Q: What does HSE06 give for Sc₂Zn₂Sn [P4/mbm, #127]?
A: The calculated bandgap is 0.0 eV.

Q: What does PBEsol give for an Ir_Zr center in dizirconium silicide [I4/mcm, #140] (sublattice concentration 1/16)?
A: The substitution energy is 0.6 eV.

Q: What does HSE06 give for a neutral V_N center (next to 4 Hf and 2 W) in HfW₃N₂ [P4mm, #99] (24-atom supercell)?
A: The electronic DOS in a window of about ±0.4 eV centered on the Fermi energy is 0.299 states/eV per atom.

Task: estimate the LDA result for an In_Pd center in SrPdP [P2₁3, #198] (sublattice concentration 1/8).
Answer: electronic DOS in a window of about ±0.4 eV centered on the Fermi energy 0.402 states/eV per atom

Q: What does PBEsol give for the (010) surface plane of HfNb₂MoC₄ [C2/m, #12] (4.7 Å thick film)?
A: The electronic DOS in a window of about ±0.2 eV centered on the Fermi energy is 0.600 states/eV per atom.

As measured, undoped InS (Pnnm) has a band gap of 1.9 eV (single crystal, 300 K, optical measurements).
Q: What does HSE06 give for a Hg_In center in indium(II) sulfide [Pnnm, #58] (sublattice concentration 1/16)?
A: The calculated largest energy gap near the Fermi level is 1.677 eV and the calculated energy gap between occupied and unoccupied states is 0.000 eV.

Q: What does SevenNet-0 (machine-learned potential) give for Nb₄AlC₂As [P6̄m2, #187] (remark: without LO-TO splitting)?
A: The top zone-centre optical mode is 531 cm⁻¹.

Q: What does r2SCAN give for the (110) surface plane of Pt₃Ni [Pmmm, #47] (6.6 Å thick film)?
A: The surface energy per unit area is 1.7 J m⁻².

Q: What does WC give for a Lu_Sc center in ScIrRh₆ [Fm3̄m, #225] (sublattice concentration 1/4)?
A: The electronic DOS in a window of about ±0.4 eV centered on the Fermi energy is 0.939 states/eV per atom.

Task: estimate the HSE06 result for a neutral V_Na center (site 1 of 2) in Na₂CdMnCl₆ [R3, #146] (30-atom host supercell, chemical potentials taken from the elemental phases) (remark: doubtful: it includes the strain energy of another functional's geometry).
Answer: formation energy E_f 4.9 eV

Q: What does r2SCAN give for a Pb_Mg center in MgLa₂InN [P4/mmm, #123] (sublattice concentration 1/6)?
A: The substitution energy is 0.3 eV.

Q: What does rVV10 give for Hf4Te3SeH4I4 [R3m]?
A: The calculated bandgap is 1.4 eV.